Computed values

- tantalum metal (Im-3m): r²SCAN mean atomic volume 18.1 Å^3/atom; vs measured: volume 18.01 Å³/atom (diffraction)
- intermetallic AgCuAl2 (P3m1): GGA-PBEsol DOS within ~0.2 eV of EF 0.272 states/eV per atom, ⟨vF⟩ 8.647 10⁵ m/s, orientationally averaged unscreened plasma frequency 6.844 eV, in-plane Drude plasma frequency 6.968 eV, product of resistivity and electron mean free path, averaged over directions 10.94 10⁻¹⁶ Ω m², bulk resistivity × MFP, basal plane 10.52 10⁻¹⁶ Ω m²
- ZnSiN2 (P-6m2): PBE+D3(BJ) N(EF) 0.266 states/eV per atom, ⟨vF⟩ 5.301 10⁵ m/s
- ordered WSe1.75S0.25 (Cm): HSE06@PBE calculated Eg (direct) 1.639 eV
- double perovskite Ba2CaMoO6, (001) in-plane biaxial strain of -3%: GGA-PBE D_calc 5.811 g/cm3, mean nearest-neighbour distance 2.143 Å, min. Ba–1NN distance 2.906 Å, maximum first-shell bond length around barium 2.977 Å, out-of-plane strain normal to (001) 1.817 %
- rock-salt LiCl (Fm-3m), +0.8% biaxial strain in the (110) plane: GGA-PBE (remark: doubtful) harmonic mean of the directional hole effective masses 1.182 mₑ
- intermetallic TaNb5Mo6Al4 (C2), (001) in-plane biaxial strain of -1.2%: SevenNet-l3i5 (machine-learned potential) total energy per atom referenced to zero strain 5.501 meV per atom, mean in-plane normal stress in the tension-positive convention -4.509 GPa
- 6H-silicon carbide (P63mc): r²SCAN electron effective mass m* 0.59 mₑ; vs measured: electron mass 0.61 m_e (6H)
- yttrium aluminum nitride (YAlN2) (C2/m): GGA-PBE D_calc 4.214 g/cm3, mean nearest-neighbour distance 1.958 Å, length of lattice vector a 11.62 Å, unit-cell edge length b 3.481 Å, unit-cell parameter c 6.506 Å, cell angle beta (conventional cell) 120.4 deg
- titanium niobium oxide (TiNbO4) (I-4m2), (001) in-plane biaxial strain of +2.4%: vdW-DF mean atomic volume 13.0 Å^3/atom
- indium gallium scandium antimonide (In2GaSc2Sb5) (Imm2): GGA-PBE D_calc 4.702 g/cm3, mean nearest-neighbour distance 2.806 Å, length of lattice vector a 4.599 Å, unit-cell edge length b 23.11 Å, unit-cell parameter c 6.632 Å, mean distance between the scandium site and the 4 closest atoms 2.867 Å
- intermetallic CoAgCu2 (Pmm2), uniaxial strain ε = +1.6% along [001]: GGA-PBEsol magnetization M 0.40 Bohr magnetons per atom
- M'-type yttrium tantalate: r²SCAN electron effective mass m* 1.74 mₑ
- BaNi2GeIn (I4mm): PET-OMat-S (machine-learned potential) mean atomic volume 22.0 Å^3/atom
- Cs2SiTe4 (P-1): GGA-PBEsol formation energy per atom -0.59 eV/atom
- gamma′-trinickel aluminide (Pm-3m), under 4 GPa: LDA (remark: doubtful: the smearing may have much effect on the result) DOS within ~0.2 eV of EF 1.118 states/eV per atom, ⟨vF⟩ 2.165 10⁵ m/s, maximum atom-resolved spin moment 0.001 Bohr magnetons; vs measured: Ni3Al (cubic Cu3Au type (L1_2), Pm-3m) at ambient pressure: ordered moment 0.075 μB (for Ni, magnetisation)
- ordered In0.5Sc0.5N (P3m1): LAK calculated Eg (direct) 1.968 eV
- hexagonal boron nitride, +1.6% strain along the [11-20] axis, no transverse cell relaxation: GFN1-xTB (tight binding) calculated electronic band gap 3.29 eV; vs measured: unstrained BN (h-BN, P63/mmc): band gap 5.97 eV (approximate)
- PtNi3Ge4 (Pm), +2.25% biaxial strain in the (100) plane, other dimensions held: GGA-PBEsol mean nearest-neighbour distance 2.386 Å, min. Ni–1NN distance 2.328 Å, maximum first-shell bond length around nickel 2.944 Å
- alpha-cristobalite silicon dioxide (P41212), uniaxial strain ε = -2% along [110]: GGA-PBE total energy per atom referenced to zero strain 1.446 meV per atom, uniaxial stress (tension positive) -1.111 GPa
- ordered NiGa0.5Al0.5 (P4/mmm), (110) in-plane biaxial strain of -1%: GGA-PBE out-of-plane strain normal to (110) 1.490 %
- MnFe3Pt2Pd2 (Pmmm): GGA-PBEsol DOS within ~0.2 eV of EF 1.086 states/eV per atom, spin polarisation near the Fermi level -45.38 %, maximum atom-resolved spin moment 3.202 Bohr magnetons
- magnesium lanthanum yttrium oxide (MgLaYO4) (I4mm): HSE06@PBE calculated electronic band gap 4.55 eV
- TiHf3Se4Te4 (P3m1): PBE+D3(BJ) D_calc 7.649 g/cm3, mean nearest-neighbour distance 2.722 Å, length of lattice vector a 3.745 Å, unit-cell parameter c 25.20 Å, mean distance between the hafnium site and the 6 closest atoms 2.734 Å
- AlB2-type YB2 (P6/mmm), -1.5% uniaxial strain along [1-100]: rSCAN DOS within ~0.2 eV of EF 0.289 states/eV per atom, ⟨vF⟩ 6.562 10⁵ m/s, total energy per atom referenced to zero strain 3.209 meV per atom, uniaxial stress (tension positive) -5.614 GPa
- potassium gold sulfide (KAuS5) (Ibam): LDA (remark: doubtful: it relaxed to a cell whose proportions differ from the given one's by over 8%) mean atomic volume 22.3 Å^3/atom; vs measured: volume 24.59 Å³/atom (diffraction)
- WSeTe, sheet, under an in-plane biaxial strain of +1.2%: HSE06@PBE (remark: doubtful) electron affinity χ 3.84 eV
- Mg2ZnSTe2 (P3m1): GGA-PBEsol calculated Eg (direct) 0.493 eV
- lanthanum titanium cobalt oxide (La2TiCoO6) (Fm-3m), under 4 GPa: r²SCAN magnetization M 0.30 Bohr magnetons per atom
- thallium gallium aluminum antimonide (TlGa3AlSb5) (R3m): WC calculated electronic band gap 0.00 eV
- ordered Al0.5Ga1.5O3 (Cm): HSE06@PBE calculated Eg (direct) 4.646 eV; vs measured: Al0.5Ga1.5O3 (alloy, monoclinic beta, C2/m): band gap 5.15 eV (film, XPS energy loss onset)
- CuZr (Pm-3m), -0.8% uniaxial strain along [110]: GGA-PBEsol DOS within ~0.2 eV of EF 1.324 states/eV per atom, ⟨vF⟩ 3.091 10⁵ m/s, spin polarisation near the Fermi level -3.00 %, maximum atom-resolved spin moment 0.088 Bohr magnetons, total energy per atom referenced to zero strain 0.333 meV per atom